Computed values

According to r2SCAN, titanium orthosilicate (TiSiO₄) (space group Pmn2₁) has a mass density of 4.254 g cm⁻³, a mean NN distance of 1.822 Å, an a of 2.813 Å, a lattice parameter b of 8.889 Å, a cell parameter along the c axis of 4.370 Å and a mean bond length between the Ti site and its 6 nearest neighbours of 1.942 Å. At the PBEsol level, NbTiN₂ (space group P4/mmm) (biaxial ε_∥ = -2%, (100) plane) shows a cell parameter along the c axis of 4.218 Å, a mass density of 7.227 g cm⁻³, a mean NN distance of 2.109 Å, a shortest N–neighbor distance in the first coordination shell of 2.109 Å, a distance from N to its farthest first-shell neighbor of 2.145 Å and a lattice strain perpendicular to the (100) planes of 1.635 %. At the PET-MAD-S 1.6 (machine-learned potential) level, K₄CdAs₂ (space group R3̄m) shows a C44 of 3.16 GPa, a VRH Poisson's ratio of 0.322, a v_L (polycrystal) of 3.132 km s⁻¹, an aggregate shear-wave velocity V_S of 1.606 km s⁻¹ and a Debye characteristic temperature from elastic data of 158.7 K. According to PBEsol, ordered CaSe₀.₂₅Te₀.₇₅ (space group P4̄m2) has an effective mass of electrons of 0.29 m₀. At the AM05 level, ordered MgSe₀.₅Te₀.₅ (space group R3m) shows a V/N of 30.6 Å3/atom. At the PBEsol level, PbFe₂ZrO₆ (space group P4/mmm) (at 6 GPa) shows a V/N of 10.0 Å3/atom. At the PBE level, Ni₄NbGe₃ (space group Pm) shows a N(E) within ~0.2 eV of E_F of 0.601 states/eV per atom. At the AM05 level, TaCrAlC (space group P-3m1) shows a N(E) within ~0.2 eV of E_F of 0.468 states/eV per atom. At the PET-OMat-S (machine-learned potential) level, Al₃B₅N₈ (space group Imm2) (remark: doubtful: it includes the strain energy of another functional's geometry) shows an enthalpy of formation of -0.76 eV atom⁻¹. According to PBE, ZrPd₄AuZn₂ (space group R3̄m) has a mass density of 10.82 g cm⁻³, a mean NN distance of 2.717 Å, an a of 4.507 Å, a cell parameter along the c axis of 22.10 Å and a mean bond length between the Zr site and its 8 nearest neighbours of 2.734 Å. According to PBEsol, MoGe2C3 (space group P63mc) (on the lattice of MoSi2C3) has a N(E) within ~0.4 eV of E_F of 0.235 states/eV per atom. At the r2SCAN level, Ag₅CdSn₂ (space group Pmm2) shows a N(E) within ~0.2 eV of E_F of 0.225 states/eV per atom. According to PBE+D3(BJ), TaMoS₄ (space group P6̄m2) (biaxial ε_∥ = +1%, (0001) plane) has a N(E) within ~0.2 eV of E_F of 0.392 states/eV per atom, a strain energy E_s of 2.656 meV/atom and an average of the two in-plane principal stresses (tension taken as positive) of 2.588 GPa. At the PET-MAD-S 1.6 (machine-learned potential) level, B20 cobalt monosilicide shows a wavenumber of the lowest-lying optical phonon at the Brillouin zone centre (negative if imaginary) of 186.5 cm^-1. According to HSEsol, ideal beta-cristobalite GeO2 (space group Fd-3m) has a computed electronic band gap of 4.83 eV. Experimentally, GeO2 (amorphous) has an optical gap of 5.63 eV. According to SevenNet-0 (machine-learned potential), ordered GaP₀.₅Sb₀.₅ (space group P3m1) (biaxial ε_∥ = +1%, (0001) plane) has a strain energy E_s of 1.258 meV/atom and an average of the two in-plane principal stresses (tension taken as positive) of 0.792 GPa. According to GW (G0W0@PBE), magnesium peroxide (MgO₂) (space group R3̄m) has a computed electronic band gap of 5.34 eV. In experiments on MgO2 (Pa-3), the optical gap is 4.41 eV (nanostructure, UV-Vis absorption). According to PBE, In₅AlN₃As₃ (space group Cm) (+2.25% [010] uniaxial strain) has a distance from Al to its farthest first-shell neighbor of 1.930 Å and a mean transverse normal strain of -0.683 %. At the PBE level, a 2D sheet of tungsten diselenide (WSe₂) shows a wavenumber of the lowest-lying optical phonon at the Brillouin zone centre (negative if imaginary) of 158.5 cm^-1. At the optB88-vdW level, TiNiGe2 (space group Pmn21) shows a N(E) within ~0.2 eV of E_F of 0.464 states/eV per atom. At the PBE level, NaLiBa2As2 (space group P-62m) (+3% biaxial strain in the (10-10) plane) shows a V/N of 30.5 Å3/atom. According to PBE, a 2D sheet of ordered Hf₀.₅Zr₀.₅Se₃ (under an in-plane biaxial strain of +2%) (remark: doubtful) has a VBM depth below vacuum of 5.27 eV. According to PBEsol, cesium hexaiodostannate (Cs₂SnI₆) (space group Fm3̄m) (-2% [001] uniaxial strain) (remark: without LO-TO splitting) has an ω_max(Γ) of 159 cm^-1. According to PBE, TaV₂CN₂ (space group Amm2) (biaxial ε_∥ = -2.4%, (001) plane) has a N(E) within ~0.2 eV of E_F of 0.583 states/eV per atom, a strain energy E_s of 26.78 meV/atom and an average of the two in-plane principal stresses (tension taken as positive) of -18.92 GPa.